crystal; symmetry; case; theory; remark; result; experiment
Mn3CoNi4; I4/mmm; on the lattice of Mn3PtNi4; DFT (PBEsol); -; net magnetic moment μ 1.1 μB/atom; -
Sn3Sb; No. 122; -; rVV10; -; near-Fermi-level density of states (DOS, window half-width ≈ 0.2 eV) 0.499 states/eV per atom; -
ordered Mo0.5W0.5Ge2; No. 65; -; hybrid DFT (HSE06); -; computed electronic band gap 0.0 eV; -
Mg4Pt3Zn; P4/mmm; -; hybrid DFT (HSE06); -; near-Fermi-level density of states (DOS, window half-width ≈ 0.2 eV) 0.193 states/eV per atom; -
Pb5SnS5Se; Pm; -; MS0; doubtful: the gap is so narrow that the bands may be crossed or inverted; computed electronic band gap 0.1 eV; -
Al5N3O3; Pmm2; -; hybrid DFT (HSE06); -; computed smallest valence-to-conduction band gap at the same k-point 5.184 eV; -
GaNiZr4N2; No. 187; +1.5% biaxial strain in the (0001) plane; DFT-LDA; -; computed electronic band gap 0.0 eV; -
Sn2TiSSe5; No. 156; -; BEEF-vdW; doubtful; electron band mass 0.33 mₑ; -
C8H12; No. 15; at 6 GPa; PET-MAD-S 1.6+D3(BJ) (machine-learned potential); -; mean atomic volume 6 A^3/atom; C8H12 (C2/c) at ambient pressure: volume = 8.51 Å³/atom (103 K, diffraction)
Ga2In2As3Sb; P3m1; -; DFT (PBEsol); without LO-TO splitting; highest optical phonon frequency at Γ 248 cm⁻¹; -
HgIn4Se3; No. 13; -; SG4; -; computed electronic band gap 0.0 eV; -
Co3GeO4; No. 121; -; hybrid DFT (HSE06); -; net magnetic moment μ 0.9 μB/atom; -